Calculated properties

Crystal; Space group; Case; expt.; Functional; Remark; Result
Sn2ZrTiO6; Amm2; -; -; mBJ; -; computed energy band gap 2.4 eV
SnSi3; R3m; -; -; DFT-PBE; without LO-TO splitting; highest phonon wavenumber at q = 0 (without LO–TO splitting) 457 cm^-1
hafnium germanate; P-4m2; -; HfGeO4 (I41/a): volume 10.34 Å³/atom (diffraction); MACE-MPA-0 (machine-learned potential); -; atomic volume 11 Å³/atom
hafnium silicate; I-4m2; under biaxial strain of +1.5% in the (001) plane, other dimensions fixed; -; SevenNet-l3i5 (machine-learned potential); -; "strain energy 7.110 meV per atom; half-trace of the in-plane stress tensor (compression negative) 6.341 GPa"